tetragonal Ni3Pt2Co4Fe5 in P4mm, +3% strain applied along the [001] axis
functional: EAM (force field)
volume: 11.5 Å^3/atom

InAl2GaS6 in R3
functional: MACE-MPA-0 (machine-learned potential)
ΔHf: -0.73 eV per atom

monoclinic Zn3Cd3MgO7 in Cm
functional: revPBE+D3
remark: doubtful
reciprocal of the direction-averaged inverse hole effective mass: 0.379 m_e

rock-salt InAs in Fm-3m
functional: MACE-MPA-0 (machine-learned potential)
volume: 23.4 Å^3/atom
measured: InAs (F-43m): volume = 27.79 Å³/atom (diffraction)

rhombohedral GaIn3SbP3 in R3m, (0001) in-plane biaxial strain of -1.5%
functional: LDA
volume: 24.9 Å^3/atom

monoclinic MnRuO4 in C2/m
functional: PBE+U
largest single-site spin moment (m_max): 4.500 μB

triclinic GeSiN2O in P1, P1 atomic arrangement with 64% mixed pairs
functional: PBE
remark: doubtful: it includes the strain energy of another functional's geometry
relative energy vs. Cm ordering: 2.693 meV/atom

monoclinic TaSbO5 in Pm
functional: PBE
remark: without LO-TO splitting
highest phonon wavenumber at q = 0 (without LO–TO splitting): 859 cm-1